Simulation summary

| crystal | space group | system | method | remark | maximum site-projected spin moment [μB] | expt. |
|---|---|---|---|---|---|---|
| tetragonal MoWP2O10 | P4mm, No. 99 | - | DFT (PBE) | doubtful: the run may have ended in a false, metastable or unconverged electronic or spin state | 0.000 | - |
| B2 ScRh | Pm-3m, No. 221 | neutral antisite Rh on the Sc sublattice, calculated in a cell of 32 atoms | LDA (VWN) | - | 0.001 | - |
| tetragonal Tl2FeGeTe4 | I-42m, No. 121 | - | DFT (PBEsol) | - | 3.115 | - |
| orthorhombic MgCeLuGe2 | Cmmm, No. 65 | - | DFT (PBEsol) | - | 0.459 | - |
| cubic V6HgGe | Pm-3, No. 200 | - | DFT (PBEsol) | - | 0.058 | - |
| monoclinic Pb5Sn3Se8 | P2/m, No. 10 | neutral missing Se atom (site 3 of 5), calculated in a cell of 32 atoms | DFT (PBE) | - | 0.000 | - |
| MnBi2Se2Te2 | P1 | - | B3LYP | - | 4.385 | - |
| R-manganese(IV) oxide | - | - | DFT (PBEsol) | not the ground state | 2.766 | MnO2 (rutile, P42/mnm): ordered moment = 2.34 μB (for Mn, neutron scattering) |
| K2NiF4-type dipotassium manganese tetrafluoride | - | - | DFT (PBEsol) | - | 4.067 | ordered moment = 4.5 μB (tetragonal, for Mn, neutron diffraction) |
| triclinic NbTaV2Se8 | P-1, No. 2 | - | HSE06 hybrid DFT | - | 1.958 | - |
| rhombohedral AuCrS2 | R-3m, No. 166 | (11-20) surface plane, slab thickness = 7.1 Å | DFT-LDA | - | 2.759 | - |
| orthorhombic MnVO4 | Cmmm, No. 65 | - | HSEsol | - | 2.728 | - |